Calculated properties

ordered ZnS₀.₅Se₀.₅ (F4̄3m, no. 216) by MACE-MPA-0 (machine-learned potential) -> relative energy E_rel (reference: R3m ordering) 0.154 meV per atom
lutetium titanium oxide (Lu₄Ti₃O₁₂) (R3̄, no. 148), (0001) plane strained biaxially by -3%, remaining dimensions unchanged by DFT (PBEsol) -> CBM effective mass 1.53 m₀
half-Heusler TiPtGe (F4̄3m, no. 216), under biaxial strain of -1% in the (111) plane by r2SCAN meta-GGA -> strain energy per atom 3.462 meV per atom, mean in-plane stress (negative in compression) -3.201 GPa
SbGaS₃ (R3c, no. 161), pressurized to 0.5 GPa by DFT (PBEsol) -> single-crystal elastic constant C44 1.75 GPa
intermetallic VNbMo₂ (P2/m, no. 10) by DFT-LDA -> density of electronic states g(E) within roughly 0.2 eV on either side of the Fermi level 0.686 states/eV per atom, mean Fermi speed 5.513 10⁵ m/s
HfZrGe2O8 (I-4m2) by DFT (PBEsol) -> heat of formation -2.7 eV/atom
Pb2SSe (P4/mmm), -2% uniaxial strain along [001] by MACE-MPA-0 (machine-learned potential) -> volume per atom 28 Å3/atom
vacancy-ordered double perovskite Cs₂TiCl₆ by HSE06 hybrid DFT -> calculated band-gap energy 3.6 eV; vs lab value: Cs2TiCl6 (Fm-3m): optical gap 2.54 eV (film, optical absorption onset)
barium scandium niobium oxide (Ba₂ScNbO₆) (P4/mmm, no. 123) by r2SCAN meta-GGA (remark: doubtful) -> hole effective mass (harmonic mean over directions) 1.702 m₀
A15 Nb₃Os (Pm3̄n, no. 223) by SevenNet-l3i5 (machine-learned potential) -> volume per atom 17 Å3/atom; vs lab value: volume 16.93 Å³/atom (diffraction)
magnesium tin oxide (MgSnO₂) (P4mm, no. 99), pressurized to 2 GPa by PBEsol+U+D3(BJ) -> volume per atom 15 Å3/atom
HfSc3N4 (Pm-3m), +3% uniaxial strain along [001], other dimensions held by RPBE -> density of electronic states g(E) within roughly 0.2 eV on either side of the Fermi level 0.155 states/eV per atom, strain energy per atom 11.34 meV per atom, uniaxial tensile stress (negative in compression) 10.08 GPa
rubidium copper selenide (Rb₅CuSe₃) (P6̄2m, no. 189) by PET-MAD-S 1.6 (machine-learned potential) -> compression modulus 13 GPa
KLaC2O6 (Cm), +3% biaxial strain in the (001) plane, other dimensions held by DFT (PBEsol) -> mean nearest-neighbour distance 1.548 angstrom, shortest C–X distance (X in the first shell) 1.252 angstrom, longest C–neighbour distance in the first coordination sphere 1.322 angstrom
CsRbSnI6 (F-43m), +1.5% biaxial strain in the (111) plane by DFT (PBEsol) -> volume per atom 43 Å3/atom
NiCu2 (I4/mmm), on the lattice of PtCu2 by DFT (PBEsol) -> mean nearest-neighbour distance 2.532 angstrom, average Ni-site bond length (12 nearest neighbors) 2.612 angstrom
AlBN2 (Cm), -0.5% biaxial strain in the (001) plane by r2SCAN+rVV10 (remark: doubtful) -> hole effective mass (harmonic mean over directions) 0.934 m₀
BAl3As4 (Amm2), +1.5% biaxial strain in the (100) plane by HSE06@PBE -> calculated minimum vertical band gap 1.019 eV
Li₂FeC₂O₆ (P2₁/c, no. 14) by r2SCAN meta-GGA -> magnetic moment per atom 0.0 μB/atom
ilmenite-type LiNbO₃ (R3̄, no. 148) by r2SCAN meta-GGA -> volume per atom 11 Å3/atom; vs lab value: volume 11.26 Å³/atom (diffraction)
Cd₇S₂Se₅ (Immm, no. 71) by PET-MAD-S 1.6 (machine-learned potential) -> compression modulus 69 GPa
β-CoGa by PW91 -> density of electronic states g(E) within roughly 0.2 eV on either side of the Fermi level 0.628 states/eV per atom, mean Fermi speed 2.520 10⁵ m/s
BaCoSnSe4 (I-4) by SevenNet-0 (machine-learned potential) -> frequency of the lowest Γ-point optical mode (negative values denote imaginary frequencies) -35.82 cm-1
scandium indium oxide (ScInO₃) (P6₃/mmc, no. 194) by DFT-LDA (remark: without LO-TO splitting) -> highest optical phonon frequency at Γ 655 cm-1